Within evGW0@PBEsol, wurtzite BP (P63mc) is found to have a computed smallest direct gap of 3.734 eV. Experiment gives BP (F-43m) a smallest direct gap of 4.25 eV (film, photo- and electroreflectance).

In2Al3PAs4 (I-4m2) (at 4 GPa) was studied in HSE06, where its computed smallest direct gap equals 1.934 eV.